DFT results

HSE06@PBE gives tetragonal Zn2Na2CSe in P4mm, #99 (-1.2% uniaxial strain along [001]) a calculated smallest direct gap of 1.367 eV.
DFT (PBEsol) predicts that orthorhombic InSbPAs in Pmm2, #25 (-1.5% biaxial strain in the (010) plane) has a longest distance from P to its first shell of neighbours of 2.857 Å and a strain normal to the (010) plane of 0.719 %.
r2SCAN+rVV10 predicts that tetragonal Ti5PbBa4O15 in P4/mmm, #123 (-1.5% uniaxial strain along [110]) has a calculated band gap of 2.18 eV.
rev-vdW-DF2 gives SnWTe4 in P-6m2 (+3% biaxial strain in the (0001) plane) (remark: doubtful) an energy relative to the unstrained cell of 16.75 meV/atom.
DFT (PBEsol) gives tetragonal perovskite barium titanate a lattice constant a of 3.959 Å, a lattice constant c of 4.037 Å, a density of 6.119 g/cm³, a mean distance to the nearest neighbour of 2.089 Å and a shortest distance from Ti to its first shell of neighbours of 1.850 Å. In experiments on BaTiO3 (P4mm), a = 3.992 Å (perovskite) and the density is 6.02 g/cm³ (300 K).
DFT (PBEsol) gives monoclinic FePdCo2 in P2_1/m, #11 (-2.25% biaxial strain in the (001) plane) a density of states within about 0.2 eV of the Fermi level of 1.050 states/eV per atom, a spin polarisation near the Fermi level of -69.60 %, a largest spin moment on one atom of 2.564 μB, an energy relative to the unstrained cell of 6.384 meV/atom and a mean in-plane stress, positive in tension of -4.455 GPa.
revPBE predicts that monoclinic FeNi3 in C2/m, #12 (+1% biaxial strain in the (001) plane) has a density of states within about 0.2 eV of the Fermi level of 1.275 states/eV per atom, a mean Fermi velocity of 2.470 10⁵ m/s, a spin polarisation near the Fermi level of -74.30 %, a largest spin moment on one atom of 2.873 μB, an energy relative to the unstrained cell of 1.439 meV/atom and a mean in-plane stress, positive in tension of 2.322 GPa. In experiments on unstrained FeNi3 (Pm-3m), the ordered moment is 2.75 μB (for Fe, neutron diffraction).
HSE06 hybrid DFT predicts that rock-salt AgCl in Fm-3m has a calculated band gap of 2.40 eV. Experiment gives AgCl (Fm-3m) a band gap of 3.2 eV (298 K).